Simulation summary

| Formula | Space group | Method | Result | measured |
|---|---|---|---|---|
| Tl2Sn2S3 | C2/c | hybrid DFT (HSE06) | calculated direct gap Eg^dir 1.51 eV | - |
| CaVMoO6 | Cm | DFT (r2SCAN) | average volume per atom 12.8 Å^3/atom | - |
| Pd2Au7In3 | No. 123 | DFT (r2SCAN) | average volume per atom 17.8 Å^3/atom | - |
| FeO(OH) | Cm | r2SCAN+U | average volume per atom 12.2 Å^3/atom | FeO(OH) (Cmc21): volume = 9.31 Å³/atom (diffraction) |
| Gd2Re2Be15 | No. 166 | DFT (r2SCAN) | magnetic moment per atom 0.00 Bohr magnetons per atom | - |
| CrS | F-43m | DFT (r2SCAN) | average volume per atom 20.4 Å^3/atom | CrS (P63/mmc): volume = 14.81 Å³/atom (diffraction) |
| BaHfN2 | P4/nmm | r2SCANh | enthalpy of formation -1.58 eV atom⁻¹ | - |
| stibnite (antimony sulfide) | No. 62 | r2SCAN+rVV10 | crystallographic density Dx 4.31 g cm⁻³; cohesion energy 3.26 eV atom⁻¹ | density = 4.63 g/cm³ (stibnite, calculated from X-ray cell), cohesive energy = 3.12 eV per atom (heats of formation) |
| Co2VSn | No. 225 | DFT (r2SCAN) | enthalpy of formation -0.08 eV atom⁻¹ | - |
| KRhTe2 | No. 166 | DFT (r2SCAN) | crystallographic density Dx 5.86 g cm⁻³; formation energy with respect to competing phases 1 meV per atom | - |
| AgWF8 | P63mc | r2SCAN+U+rVV10 | maximum magnetic moment on an individual atom 0.37 μB; μ0M 0.00 T; ferromagnetic stabilization energy relative to the lowest competing magnetic order -43 meV per magnetic atom | - |
| AgAuBr2Cl2 | P21/c | rev-vdW-DF2 | calculated direct gap Eg^dir 0.53 eV | - |